DFT results

| Compound | Symmetry | System | Method | Remark | Volume [Å³ per atom] | lab value |
|---|---|---|---|---|---|---|
| GaInP4Sb2 | Amm2 | - | WC | - | 20.4 | - |
| calcium wolframate | I41/a | -3% uniaxial strain along [001] | OFR2 | - | 12.6 | unstrained CaWO4 (I41/a): volume 13.02 Å³/atom (298 K, diffraction) |
| C6Ge5Sn3 | Cm | - | r²SCAN | - | 16.3 | - |
| AgTi2 | I4/mmm | +1% uniaxial strain along [100] | PBEsol | - | 16.6 | - |
| Ag2CdCl6Pb | R3 | - | MS1 | - | 26.7 | - |
| Fe7Pd2 | P-31m | - | PBEsol | doubtful: the cells may be in different spin or electronic states, so their differences needn't come from the stated change | 12.3 | - |
| CoLaSn5 | P4/mmm | - | HSE06 | - | 23.7 | - |
| BaCuO2SeSr | I4/mmm | - | PET-MAD-S 1.6 (machine-learned potential) | - | 18.9 | - |
| Li2Al2SSe3 | C2 | - | rVV10+U | - | 22.6 | - |
| Mg2PtSi | P63/mmc | - | HSE06 | - | 16.8 | volume 16.73 Å³/atom (diffraction) |
| spinel Ge2N4Si | - | +2% biaxial strain in the (111) plane | r²SCAN | - | 9.7 | - |
| AsCaLaSe | R3m | - | r2SCAN+D3(BJ) | - | 27.9 | - |
| O6Sc2SnZn | R3 | +2% uniaxial strain along [0001] | rigid-ion Morse (force field) | - | 11.6 | - |
| NbTi2Zn | Fm-3m | - | LDA | - | 15.3 | - |
| GeSiC | P3m1 | - | r2SCAN-L | - | 14.2 | - |
| Al2As3Ga2P | Fmm2 | +1.5% biaxial strain in the (001) plane | PBEsol | - | 22.4 | - |
| HfMgPt2Sr | F222 | - | PBEsol | - | 22.0 | - |
| orthorhombic tridymite (silicon(IV) oxide) | C2221 | +1% biaxial strain in the (001) plane | non-SCC DFTB (tight binding) | - | 14.2 | unstrained SiO2 (C2221): volume 15.08 Å³/atom (diffraction) |
| Ge4LaSr | I-4m2 | - | rMS-RPBEl | - | 25.0 | - |
| Co6MnSn3Zr2 | Immm | - | PBEsol | - | 14.3 | - |
| La4O8Pd3 | I4/mmm | - | MACE-MPA-0 (machine-learned potential) | - | 15.0 | - |
| GeSi7 | P-43m | - | Tersoff (force field) | - | 20.3 | - |
| Al5GaN4P2 | P3m1 | at 1.5 GPa | PET-OMAD-S (machine-learned potential) | - | 13.1 | - |
| AsBiSr3 | Pmmn | - | r²SCAN | - | 36.5 | - |